Within PBE, cubic perovskite BaMoO₃ (pressure: 15 GPa) (remark: without LO-TO splitting) is found to have a highest zone-center phonon of 624 cm⁻¹. monoclinic Cs₂RbVO₃ (space group P2₁/c) was studied in PBE+U, where its magnetic moment equals 0.00 μB per atom. orthorhombic NbCrN₂ (space group Pmm2) was studied in PBEsol, where its volume equals 9.3 Å³ per atom. Within r2SCAN+rVV10, tetragonal Ca₂BiTaO₆ (space group P4/mmm) is found to have a density of states within about 0.2 eV of the Fermi level of 0.103 states/eV per atom. W2MoS4Se2 (space group P3m1) (+2% uniaxial strain along [0001], other dimensions held) was studied in HSE06@PBE, where its computed band gap equals 1.28 eV. Within MACE-MPA-0 (machine-learned potential), YScGaN3 (space group P3m1) is found to have a lowest optical phonon at the zone centre (negative if imaginary) of 63.06 cm⁻¹. orthorhombic YSc₂N₃ (space group Immm) was studied in PBE, where its formation energy equals -1.80 eV per atom. Within rigid-ion Morse (force field), orthorhombic Li₂SiO₃ (space group Cmc2₁) ((100) plane strained biaxially by -2.4%) is found to have an energy relative to the unstrained cell of 5.393 meV/atom and a mean in-plane stress, positive in tension of -3.615 GPa. calcite-type AlBO₃ was studied in PBE, where its volume equals 8.1 Å³ per atom. When AlBO3 (R-3c) is measured, the volume is 7.91 Å³/atom (diffraction). Within GFN1-xTB (tight binding), 2H-WSSe (space group P63mc) (-1% biaxial strain in the (0001) plane) is found to have an electron effective mass of 0.56 electron masses. Within PBE, tetragonal HfTaO₄ (space group P4̄m2) is found to have a lowest optical phonon at the zone centre (negative if imaginary) of -128.4 cm⁻¹. GeTe (space group F-43m) was studied in rev-vdW-DF2, where its volume equals 37.6 Å³ per atom. Experimentally, GeTe (Fm-3m) has a volume of 26.81 Å³/atom (diffraction). Within PBEsol, CuSn2 (space group I4/mmm) is found to have a formation energy of 0.06 eV per atom. VZrSSe3 (space group P3m1) was studied in PBE+D3(BJ), where its volume equals 20.9 Å³ per atom. Within PBE, monoclinic Na₂H₂OS (space group Pm) (remark: doubtful: it includes the strain energy of another functional's geometry) is found to have a formation energy of -1.03 eV per atom. Within vdW-DF-C09, orthorhombic NiCdO₄ (space group Amm2) is found to have a formation energy of -0.66 eV per atom. Within PBEsol, trigonal Ga₂AlAs₃ (space group P3m1) (+1% uniaxial deformation along [112̄0]) is found to have a mean transverse strain of -0.249 %. rhombohedral Bi₂RuFeO₆ (space group R3) (-1.5% uniaxial deformation along [0001]) was studied in LDA, where its density of states within about 0.2 eV of the Fermi level equals 0.779 states/eV per atom, its spin polarisation near the Fermi level equals 13.72 % and its largest spin moment on one atom equals 3.522 μB. A freestanding sheet of SbNbTe₄ (+1% in-plane uniaxial strain perpendicular to the shortest lattice vector) was studied in PET-OMat-S (machine-learned potential), where its energy relative to the unstrained cell equals 0.275 meV/atom and its uniaxial stress, positive in tension equals 0.215 N/m. fluorite TiO2 (space group Fm-3m) was studied in GW (G₀W₀@PBE), where its computed smallest direct gap equals 2.822 eV. Experimentally, TiO2 (anatase, I41/amd) has a smallest direct gap of 3.5 eV. Within revTPSS, orthorhombic ordered PdGe₀.₅Si₀.₅ (space group Pmc2₁) (remark: doubtful: it includes the strain energy of another functional's geometry) is found to have a formation energy of -0.54 eV per atom. tetragonal ordered SrZr₀.₅Ti₀.₅O₃ (space group P4/mmm) was studied in PET-OMat-S (machine-learned potential), where its lowest optical phonon at the zone centre (negative if imaginary) equals -270.2 cm⁻¹. Within MACE-MPA-0 (machine-learned potential), CrFeGa2 (space group P4/mmm) (+1.6% uniaxial strain along [110]) is found to have an energy relative to the unstrained cell of 1.511 meV/atom and a uniaxial stress, positive in tension of 2.212 GPa. Within PBE, rhombohedral IrCoSi₄ (space group R3̄m) is found to have a volume of 14.2 Å³ per atom.